Simulation summary

r2SCAN+D3(BJ)-ATM gives trigonal MgZn$_2$O$_3$ in No. 156 an E$_f$ of -2.0 eV atom⁻¹.
LDA gives a (11$\bar{2}$0)-oriented surface of hexagonal MoP (4.9 Å slab) a calculated band gap of 0.0 eV. Experiment gives bulk MoP (P-6m2) a band gap of 0 eV (a metal, no gap).